Q: What does DFT (r2SCAN) give for a (11$\bar{2}$4)-oriented CaZnSi surface (P6$_3$/mmc, no. 194)?
A: The surface energy is 1.05 J/m2.

Task: estimate the RPBE result for Mg$_2$Rh$_3$Zn (Cmmm, no. 65).
Answer: adsorption energy of O by RPBE 0.04 eV and adsorption energy of CO by RPBE -2.06 eV

Q: What does hybrid DFT (HSE06) give for AsTeSe2 (P1)?
A: The calculated least direct gap is 1.58 eV.

Task: estimate the DFT (r2SCAN) result for a (3 1 2)-oriented CrCo$_4$ surface (I4/m, no. 87).
Answer: surface energy 2.48 J/m2

Q: What does r2SCAN+rVV10 give for Ag$_2$InGaSe$_4$ (I$\bar{4}$, no. 82)?
A: The energy of formation is -0.50 eV/atom.

Q: What does DFT (r2SCAN) give for a (1 1 0)-oriented Ga$_2$GeSe surface (I$\bar{4}$2d, no. 122) (remark: on (110), nearest to Ga and Ge)?
A: The barrier to splitting gaseous H2 in r2SCAN is 0.554 eV and the transition-state energy for splitting H2 in r2SCAN is 0.55 eV.

Task: estimate the r2SCAN+rVV10 result for Cu$_2$In$_2$Te$_3$S (C2, no. 5).
Answer: energy of formation -0.39 eV/atom

Task: estimate the r2SCAN+rVV10 result for Ba3In2O5Cl2 (I4/mmm).
Answer: density 5.88 g/cm³, energy above competing phases -8 meV/atom and cohesive energy 4.98 eV/atom

Q: What does DFT (r2SCAN) give for HfV$_2$Ga$_4$ (I4/mmm, no. 139)?
A: The largest atomic moment is 1.38 μB, the magnetisation is 0.00 T, the size of the spin polarisation at Fermi level is 0.00 % and the lead of parallel spins over the best other order is -94 meV per magnetic atom.

Q: What does DFT (r2SCAN) give for KCuTe$_2$ (P4/nmm, no. 129)?
A: The energy of formation is -0.58 eV/atom.

Task: estimate the a calculation of effective masses (r2SCAN on HSE06's structure, without spin-orbit coupling) result for Li$_2$SrSiO$_4$ (P3$_1$21, no. 152).
Answer: holes' distance to the next band at their edge 0.12 eV

In experiments on Rh18Zn10SnB8 (P4/mbm), the volume is 12.20 Å³/atom (diffraction).
Task: estimate the DFT (r2SCAN) result for Rh18Zn10SnB8 (P4/mbm).
Answer: volume 12.3 Å³/atom

Task: estimate the r2SCAN+rVV10 result for a neutral Hg vacancy in HgBeSe2 (P-4m2) (Hg-rich).
Answer: defect formation energy 1.45 eV

Q: What does DFT (r2SCAN) give for MnCoAs (Pnma, no. 62)?
A: The density is 7.87 g/cm³, the energy above competing phases is 37 meV/atom, the cohesive energy is 3.90 eV/atom and the states at Fermi level is 0.26 per eV per atom.

Task: estimate the PET-MAD corrected by r2SCAN result for Ta3Ru5B2 (P4/mbm) (temperature: 1600).
Answer: difference between the largest and the smallest expansion along the cell's axes, from 300 K to 1600 K, in dynamics under a potential corrected by DFT 13.6 10⁻⁶/K

Task: estimate the hybrid DFT (HSE06) result for Mg$_3$Ta$_2$O$_8$ (I4$_1$/a, no. 88).
Answer: calculated least direct gap 6.01 eV, calculated band gap with spin-orbit coupling 5.96 eV, density 6.33 g/cm³ and energy above competing phases 56 meV/atom